Calculated properties

Q: What does PET-OMat-S (machine-learned potential) give for Zr substituting for Cu in CuBS2 (I-42d) (1 in 10)?
A: The substitution energy is 1.89 eV.

Task: estimate the r2SCAN result for C substituting for N (C_N) (site 1 of 5) in monoclinic Ga3Al3N5P (Cm) (1 in 15).
Answer: lattice constant a 12.26 Å, lattice constant b 3.200 Å, lattice constant c 7.788 Å, mean distance from the doped site to its 4 nearest neighbours 1.971 Å and change in volume per atom 0.293 %

Q: What does TPSSh give for Nb substituting for Ta in TaAt4 (C2/m) (12.5% Nb)?
A: The calculated widest gap near the Fermi level is 0.605 eV and the calculated gap between filled and empty levels is 0.605 eV.

Task: estimate the HSE06 result for the neutral Pd vacancy (V_Pd) (7-fold site) in trigonal Pd2Te3 (palladium telluride) (P-3m1) (30-atom cell).
Answer: density of states within about 0.4 eV of the Fermi level 0.437 states/eV per atom

Q: What does r²SCAN+D3(BJ) give for a 2D slab of monoclinic HfSbSe4 (C2/m) (4 layers)?
A: The mean distance to the nearest neighbour is 2.690 Å, the height between the outermost atoms is 21.73 Å and the mean spacing of the layers is 6.185 Å.

Task: estimate the PBEsol result for the (110) surface of Mn2As (F-43m) (3.9 Å film) (remark: doubtful).
Answer: mean distance to the nearest neighbour 2.301 Å, distance between the film's outermost nuclei 2.193 Å and shortest distance between two atoms 2.252 Å

Task: estimate the SCAN+rVV10 result for the neutral Hf vacancy (V_Hf) (next to 4 C and 2 N) in rhombohedral Hf8C5N3 (R-3m) (32-atom cell).
Answer: density of states within about 0.4 eV of the Fermi level 0.144 states/eV per atom

Q: What does PET-OMat-S (machine-learned potential) give for the (110) face of tetragonal RhCo intermetallic (I4_1/amd) (10.2 Å film)?
A: The surface energy is 2.30 J/m².

Q: What does HSE12s give for Sn substituting for Sb (6-fold site) in a sheet of Bi2Sb2S3Se3 (1 in 12) (remark: doubtful)?
A: The electron affinity is 4.91 eV.

Q: What does MACE-MPA-0 (machine-learned potential) give for trigonal Cd7HgSe7Te (P3m1)?
A: The elastic constant C44 is 11.38 GPa and the Poisson's ratio (Hill average) is 0.346.

Task: estimate the BEEF-vdW result for a neutral Cu vacancy (next to 11 Cu and 1 P) in Cu8P (I4/mmm) (27-atom cell).
Answer: density of states within about 0.4 eV of the Fermi level 0.320 states/eV per atom

Q: What does PBEsol give for orthorhombic BaGe2 (barium digermanide) (Cmmm)?
A: The volume is 27.5 Å³ per atom.
In the lab, BaGe2 (I41/amd) shows a volume of 27.93 Å³/atom (diffraction).

Task: estimate the r²SCAN+rVV10 result for CoNb2Se6 (C2/m).
Answer: density 6.131 g/cm³, mean distance to the nearest neighbour 2.446 Å, lattice constant a 12.68 Å, lattice constant b 3.356 Å, lattice constant c 10.41 Å and β of the conventional cell 118.4 °

Task: estimate the r²SCAN+rVV10 result for a neutral Ag interstitial in PdAg8 (I4/mmm) (27-atom cell, Pd-rich) (remark: doubtful: the cell, or its vacuum, may be too small for this result).
Answer: formation energy 5.03 eV

Task: estimate the r2SCAN result for the (11-20) face of rhombohedral BeZn3Se4 (beryllium zinc selenide) (R3m) (7.8 Å film).
Answer: electron affinity 3.31 eV

Q: What does r2SCAN give for the (10-10) face of hexagonal TaMnGe (tantalum manganese germanide) (P-62m) (5.6 Å film)?
A: The magnetic moment is 1.08 μB per atom.